DFT results

With SCAN, we obtain for Zr2Mn3Ga in #166 (pressure: 5 GPa) a volume of 14 Å³ per atom.

Calculations on HfMo2SnS8 in P2/m (at 4 GPa) with LDA yield a volume of 17 Å³ per atom.

In the lab, BaBiO3 (C2/m) at ambient pressure shows a volume of 16.35 Å³/atom (diffraction). Calculations on BaBiO3 in Pm-3m (at 2 GPa) with PBEsol yield a volume of 16 Å³ per atom.

With HSE06, we obtain for MoRh6Ga in #123 (+2.4% [100] uniaxial strain) a volume of 14 Å³ per atom.